Task: estimate the r2SCAN+D4 result for Lu₂O₂Te [P-3m1] ((10-10)-plane biaxial strain: +1%).
Answer: energy relative to the unstrained cell 2.413 meV/atom and mean in-plane stress, positive in tension 2.155 GPa

Task: estimate the B1WC result for CaCdAsH [P6₃mc] (uniaxial [11-20] strain of +1%).
Answer: calculated band gap 1.90 eV

Task: estimate the PET-MAD-S 1.6 (machine-learned potential) result for ScTlGeBr6 [P312].
Answer: volume 35.2 Å³ per atom

Q: What does TASK give for Y₅LuN₆ [C2/m]?
A: The calculated smallest direct gap is 1.536 eV.

Task: estimate the HSE12s result for In₂GaAlN₄ [P-42m].
Answer: calculated band gap 2.03 eV

Task: estimate the DFT-r2SCAN result for Ru₆ZnSi [P4/mmm] (constrained to the Fe₆ZnSi lattice) (remark: without LO-TO splitting).
Answer: top optical phonon 372 cm⁻¹

Q: What does DFT-r2SCAN give for Cu₂CdSiSTe₃ [Cm]?
A: The hole mass (harmonic mean over directions) is 0.248 m_e.

Q: What does DFT-r2SCAN give for Al₂BAs₃ [P3m1] (external pressure of 4.5 GPa)?
A: The lowest optical phonon at the zone centre (negative if imaginary) is 65.47 cm⁻¹, the mean lattice thermal conductivity at 300 K is 43.84 W/(m K), the lattice thermal conductivity across the c axis at 300 K is 46.61 W/(m K) and the mean lattice thermal conductivity at 300 K with a single isotope of each element is 44.12 W/(m K).

Task: estimate the DFT (LDA) result for GaAl₄As₅ [Cm] (remark: doubtful).
Answer: mean electron mass 0.41 electron masses

Q: What does SOGGA give for MgNi₂Ga [P4/mmm] (constrained to the MgPd₂Ga lattice)?
A: The density of states within about 0.2 eV of the Fermi level is 0.657 states/eV per atom, the mean Fermi velocity is 4.227 10⁵ m/s and the largest spin moment on one atom is 0.000 μB.

Task: estimate the SOGGA result for Sr2CaTe3 [P-3m1].
Answer: mean electron mass 0.32 electron masses

Task: estimate the WC+SOC result for KNbTe₂ [P-6m2].
Answer: calculated smallest direct gap 0.634 eV

Q: What does HSE12s give for Cr3Si-type V₃Ge (uniaxial [001] strain of -0.5%)?
A: The volume is 13.1 Å³ per atom.
Experimentally, unstrained V3Ge (Pm-3n) has a volume of 13.69 Å³/atom (diffraction).

Q: What does CHGNet 0.3.0 (machine-learned potential) give for stannite copper manganese tin selenide ((001)-plane biaxial strain: +2%)?
A: The lowest optical phonon at the zone centre (negative if imaginary) is 36.86 cm⁻¹.

Task: estimate the DFT-r2SCAN result for BaZn₂Ni [R3m].
Answer: energy of formation -0.20 eV per atom

Q: What does SCAN give for Pt₃Pd [I4/mmm]?
A: The density of states within about 0.2 eV of the Fermi level is 1.667 states/eV per atom and the mean Fermi velocity is 3.258 10⁵ m/s.

Task: estimate the DFT-HSE06 result for NaBrF₂ [P6₃/mmc] (external pressure of 4 GPa).
Answer: volume 16.5 Å³ per atom

Q: What does PET-OMat-S (machine-learned potential) give for GaAl₄N₂As₃ [I-4m2]?
A: The lowest optical phonon at the zone centre (negative if imaginary) is 75.89 cm⁻¹.

Task: estimate the evGW0@r2SCAN result for Bi3AsS6 [R3m].
Answer: calculated smallest direct gap 0.861 eV

Task: estimate the N12 result for RbCaH2F [P4/mmm].
Answer: mean electron mass 0.50 electron masses

Q: What does DFT-r2SCAN give for Ba2O2Te [C2/m]?
A: The lowest optical phonon at the zone centre (negative if imaginary) is 61.09 cm⁻¹.

Q: What does MGGAC give for PbSi₆C₇ [I-4m2] (remark: doubtful)?
A: The hole mass (harmonic mean over directions) is 0.810 m_e.

Task: estimate the DFT-PBEsol result for Cd₃Zn₃S₂Te₄ [P3m1] (+3.38% shear deformation between [1-100] and [0001]) (remark: doubtful: the gap is so narrow that the bands may be crossed or inverted).
Answer: calculated band gap 0.03 eV

Task: estimate the SevenNet-0 (machine-learned potential) result for Ga₂NP [R3m] ((0001)-plane biaxial strain: -1.5%).
Answer: volume 16.2 Å³ per atom

Q: What does optB86b-vdW give for MgRuAl [Pmmm]?
A: The density of states within about 0.4 eV of the Fermi level is 0.513 states/eV per atom, the spin polarisation near the Fermi level is -2.60 % and the largest spin moment on one atom is 0.225 μB.

Task: estimate the PET-MAD-S 1.6 (machine-learned potential) result for Sr₂AuAs [R-3m].
Answer: shear modulus (Hill average) 18.52 GPa, Young's modulus (Hill average) 46.10 GPa, energy relative to the Fm-3m structure 26.22 meV/atom, Poisson's ratio (Hill average) 0.245, longitudinal speed of sound in a polycrystal 3.103 km/s and transverse speed of sound in a polycrystal 1.804 km/s

Task: estimate the DFT-r2SCAN result for WAu₃ [Pmmm].
Answer: volume 17.0 Å³ per atom

Task: estimate the MACE-MPA-0 (machine-learned potential) result for CoAgSn4 [P4/mmm] (on the lattice of CoCuSn4).
Answer: lowest optical phonon at the zone centre (negative if imaginary) 65.83 cm⁻¹

Q: What does DFT-HSE06 give for Ba₂In₃Ge [R-3m]?
A: The volume is 29.5 Å³ per atom.

Task: estimate the DFT-HSE06 result for Mg₂Zn₂SSe₃ [P3m1].
Answer: calculated smallest direct gap 2.734 eV

Q: What does DFT-PBEsol give for half-Heusler lithium zinc arsenide [F-43m] (uniaxial [110] strain of +2%)?
A: The volume is 17.1 Å³ per atom.

Q: What does DFT-HSE06 give for YMnFeGe₂ [I-4m2]?
A: The net moment is 1.35 μB per atom.